Computed values

Within HSE06 hybrid DFT, the (10-10) surface plane of yttrium palladium zinc germanide Y3PdZn3Ge2 (No. 189) (film 5.9 angstroms in thickness) is found to have a calculated E_gap of 0.0 eV.
Within r2SCAN meta-GGA, the hafnium niobium nitride Hf3NbN4 (No. 166) is found to have a calculated E_gap of 0.0 eV.
The (010) surface plane of Ca-La-Ni-Ga compound CaLa2Ni4Ga2 (No. 12) (film 4.1 angstroms in thickness) was studied in HSE06 hybrid DFT, where its calculated E_gap equals 0.0 eV.
The (110) surface plane of Hf-Fe-Rh compound Hf3FeRh2 (No. 123) (film 8.8 angstroms in thickness) was studied in HSE06 hybrid DFT, where its calculated E_gap equals 0.0 eV.
ordered Mg0.5Hg0.5GeAs2 (No. 5) was studied in HSE06 hybrid DFT, where its calculated E_gap equals 0.7 eV.
Within r2SCAN meta-GGA, the lanthanum nickel antimonide LaNiSb (No. 194) is found to have a calculated E_gap of 0.0 eV.
The (100) surface of InP (P42/mnm) (10.8 Å film) was studied in DFT-LDA, where its calculated E_gap equals 1.1 eV. Experiment gives bulk InP (phase not stated) a band gap of 1.35 eV (direct, approximate).
Within HSE12s, the (010) surface plane of silver cadmium indium selenide AgCdInSe3 (No. 8) (film 10.7 angstroms in thickness) is found to have a calculated E_gap of 1.9 eV.
Within HISS, the (110) surface plane of Sc-Ag compound ScAg8 (No. 139) (film 6.1 angstroms in thickness) is found to have a calculated E_gap of 0.0 eV.
Sn3SiSe5O3 (C2) was studied in PBEsol+D3(BJ), where its calculated E_gap equals 0.0 eV.
Co6AlAgCu6 (Pm) was studied in DFT-LDA, where its calculated E_gap equals 0.0 eV.
α-cristobalite GeO2 (No. 92) was studied in DFT (PBEsol), where its calculated E_gap equals 3.4 eV. When GeO2 (rutile, P42/mnm) is measured, the band gap is 4.68 eV (10 K, optical absorption).
The (100) surface plane of Ba-Pd-Sn compound BaPdSn3 (No. 107) (film 4.9 angstroms in thickness) was studied in DFT (PBEsol), where its calculated E_gap equals 0.0 eV.
A (0001) slab of Pt-Cu compound Pt2Cu (approximately 13 Å thick, with Au on the outermost Pt sites) was studied in r2SCAN meta-GGA, where its calculated E_gap equals 0.0 eV.
The (110) surface plane of Ta-Mn compound TaMn (No. 221) (film 6.4 angstroms in thickness) was studied in optB88-vdW, where its calculated E_gap equals 0.0 eV.
the Ca-Zn-Al compound CaZn3Al (No. 107) was studied in HSE06 hybrid DFT, where its calculated E_gap equals 0.0 eV.